First-principles data

r2SCAN predicts that a neutral Li interstitial in CaSnN2 [R-3m] (28-atom cell) has a theoretical maximum bandgap in the neighbourhood of the Fermi energy of 2.182 eV and a theoretical occupied-unoccupied gap of 0.000 eV. In the lab, undoped CaSnN2 (R-3m) shows a band gap of 2.3 eV (UV-vis diffuse reflectance).

PBE0-1/3 gives the point defect N_{O} (next to 1 Hf and 2 V) in ordered V2Hf0.5Ti0.5O5 [No. 38] (sublattice concentration 1/30) a theoretical maximum bandgap in the neighbourhood of the Fermi energy of 4.222 eV, a theoretical occupied-unoccupied gap of 4.222 eV, a total magnetization of the cell of 23 μB and a maximum local spin moment of 1.655 μB.

HSE06 predicts that Si substituting for Be in BeO [P42/mnm] (1 in 16) has a theoretical maximum bandgap in the neighbourhood of the Fermi energy of 4.469 eV and a theoretical occupied-unoccupied gap of 4.469 eV. Measurements on undoped BeO (bromellite, P63mc) find a band gap of 10.2 eV.

HSE06 gives Cd5Se7Zn2 [No. 160] a theoretical maximum bandgap in the neighbourhood of the Fermi energy of 1.540 eV and a theoretical occupied-unoccupied gap of 1.540 eV.

evGW@r2SCAN predicts that AgAlS2 [No. 156] has a theoretical maximum bandgap in the neighbourhood of the Fermi energy of 3.155 eV and a theoretical occupied-unoccupied gap of 3.155 eV. When AgAlS2 (I-42d) is measured, the band gap is 3.13 eV (single crystal, room-temperature gap).

mBEEF predicts that a nanosheet of MoS6WZr has a theoretical maximum bandgap in the neighbourhood of the Fermi energy of 0.859 eV and a theoretical occupied-unoccupied gap of 0.425 eV.

HSE12s predicts that tetradymite-type Sb2SeTe2 has a theoretical maximum bandgap in the neighbourhood of the Fermi energy of 0.359 eV and a theoretical occupied-unoccupied gap of 0.359 eV. Measurements on it find a band gap of 0.34 eV (296 K, optical transmission).

HSE06 gives the point defect Zr_{Ti} in BaSe4SrTi [No. 11] (sublattice concentration 1/4) a theoretical maximum bandgap in the neighbourhood of the Fermi energy of 2.689 eV and a theoretical occupied-unoccupied gap of 2.689 eV.

HISS gives the point defect N_{O} (site 2 of 3) in O2Te [No. 46] (sublattice concentration 1/32) a theoretical maximum bandgap in the neighbourhood of the Fermi energy of 2.196 eV, a theoretical occupied-unoccupied gap of 1.532 eV, a total magnetization of the cell of 1 μB and a maximum local spin moment of 0.264 μB. Experimentally, undoped O2Te (α, P41212) has an optical gap of 3.75 eV.

PBEsol gives C substituting for Se (3-fold site) in Mo3Se4 [R-3] (1 in 16) a theoretical maximum bandgap in the neighbourhood of the Fermi energy of 0.532 eV and a theoretical occupied-unoccupied gap of 0.000 eV. Experimentally, undoped Mo3Se4 (Chevrel phase, R-3) has a band gap of 0 eV (a metal, no gap).

HSE06 gives a nanosheet of AsP a theoretical maximum bandgap in the neighbourhood of the Fermi energy of 2.533 eV and a theoretical occupied-unoccupied gap of 2.533 eV.

HSE06 gives La2NiO6Pt [No. 12] (remark: not the ground state) a theoretical maximum bandgap in the neighbourhood of the Fermi energy of 3.414 eV, a theoretical occupied-unoccupied gap of 3.414 eV and a maximum local spin moment of 1.724 μB.

vdW-DF3-opt2 gives the neutral point defect V_{N} (next to 1 Al and 3 Ga) in AlGa5N6 [No. 21] (24-atom simulation cell) a theoretical maximum bandgap in the neighbourhood of the Fermi energy of 1.581 eV and a theoretical occupied-unoccupied gap of 0.000 eV.

HSE06 predicts that Cu substituting for Ni in SrNi2F6 [P-31m] (1 in 6) (remark: doubtful) has a theoretical maximum bandgap in the neighbourhood of the Fermi energy of 4.459 eV.

HISS predicts that the neutral point defect V_{S} (site 1 of 2) in ordered CdS0.75Te0.25 [No. 115] (32-atom simulation cell) has a theoretical maximum bandgap in the neighbourhood of the Fermi energy of 1.750 eV and a theoretical occupied-unoccupied gap of 1.750 eV.

r2SCAN predicts that the point defect Cu_{Fe} in pyrite-type F2Fe (sublattice concentration 1/16) has a theoretical maximum bandgap in the neighbourhood of the Fermi energy of 0.952 eV and a theoretical occupied-unoccupied gap of 0.000 eV.

LDA gives the point defect Na_{Li} in Li2Se4SnSr [No. 121] (sublattice concentration 1/8) a theoretical maximum bandgap in the neighbourhood of the Fermi energy of 1.637 eV and a theoretical occupied-unoccupied gap of 1.637 eV.

RS-DDH predicts that Al10Ge2O19 [No. 36] has a theoretical maximum bandgap in the neighbourhood of the Fermi energy of 5.917 eV and a theoretical occupied-unoccupied gap of 5.917 eV.

r2SCAN+rVV10 predicts that the point defect As_{Sn} in 4H-S2Sn [No. 186] (sublattice concentration 1/8) (remark: doubtful) has a theoretical maximum bandgap in the neighbourhood of the Fermi energy of 0.464 eV. As measured, undoped S2Sn (4-layer polytype, P63mc) has a band gap of 2.22 eV (optical absorption).

HSE06 gives Ag2CO3 [P21/m] a theoretical maximum bandgap in the neighbourhood of the Fermi energy of 2.053 eV and a theoretical occupied-unoccupied gap of 2.053 eV. Experiment gives it a band gap of 2.5 eV (monoclinic).

r2SCAN+rVV10 gives the point defect Sc_{Cu} in BC4CuN4 [No. 215] (sublattice concentration 1/4) a theoretical maximum bandgap in the neighbourhood of the Fermi energy of 2.265 eV and a theoretical occupied-unoccupied gap of 0.458 eV.

HSE06 gives Ba3ClInSe4 [No. 140] a theoretical maximum bandgap in the neighbourhood of the Fermi energy of 3.339 eV and a theoretical occupied-unoccupied gap of 3.339 eV.

HSE06 predicts that Au substituting for Cd (site 1 of 3) in Cd3HgSe4 [Pm] (1 in 12) has a theoretical maximum bandgap in the neighbourhood of the Fermi energy of 0.473 eV and a maximum local spin moment of 0.173 μB.

DD-PBE0 gives ordered In0.75Ga0.25P0.75Sb0.25 [No. 38] a theoretical maximum bandgap in the neighbourhood of the Fermi energy of 0.611 eV and a theoretical occupied-unoccupied gap of 0.611 eV.

r2SCAN+D3(BJ)-ATM gives the point defect Re_{Zr} (4-fold site) in GeO8Zr3 [No. 121] (dopant: Re, 8.33%) a theoretical maximum bandgap in the neighbourhood of the Fermi energy of 2.238 eV and a theoretical occupied-unoccupied gap of 0.466 eV.

HSE06 gives the neutral point defect P_{Ga} (site 2 of 3) in As2Ga5InP4 [No. 21] (24-atom simulation cell) a theoretical maximum bandgap in the neighbourhood of the Fermi energy of 0.413 eV and a theoretical occupied-unoccupied gap of 0.000 eV.

HSE06 gives the point defect C_{N} (site 4 of 7) in Al2B5N7 [No. 160] (dopant: C, 3.57%) (remark: doubtful: the moment doesn't fit the electron count, so bands are partly filled on this k-mesh) a theoretical maximum bandgap in the neighbourhood of the Fermi energy of 3.511 eV, a theoretical occupied-unoccupied gap of 0.000 eV, a total magnetization of the cell of 0.555 μB and a maximum local spin moment of 0.073 μB.

r2SCAN gives Sr substituting for K in KCa2O6I [R3] (1 in 4) a theoretical maximum bandgap in the neighbourhood of the Fermi energy of 2.827 eV and a theoretical occupied-unoccupied gap of 0.000 eV.

HSE06 gives the neutral point defect V_{Mg} in FH2MgRb [No. 123] (40-atom simulation cell) a theoretical maximum bandgap in the neighbourhood of the Fermi energy of 3.663 eV, a theoretical occupied-unoccupied gap of 0.000 eV, a total magnetization of the cell of 2 μB and a maximum local spin moment of 0.131 μB.

HSE06 gives the point defect Ba_{Rb} in ordered Rb0.5K0.5C [No. 62] (sublattice concentration 1/8) a theoretical maximum bandgap in the neighbourhood of the Fermi energy of 3.933 eV, a theoretical occupied-unoccupied gap of 0.494 eV, a total magnetization of the cell of 1 μB and a maximum local spin moment of 0.140 μB.

HSE12 gives the neutral point defect V_{Te} (next to 3 Cd and 1 Hg) in Cd5HgSe4Te2 [No. 8] (36-atom simulation cell) a theoretical maximum bandgap in the neighbourhood of the Fermi energy of 1.860 eV and a theoretical occupied-unoccupied gap of 1.860 eV.

sX-LDA predicts that Sn substituting for Bi in a sheet of SiBiTe3 (1 in 6) has a theoretical maximum bandgap in the neighbourhood of the Fermi energy of 0.876 eV, a total magnetization of the cell of 1 μB and a maximum local spin moment of 0.192 μB.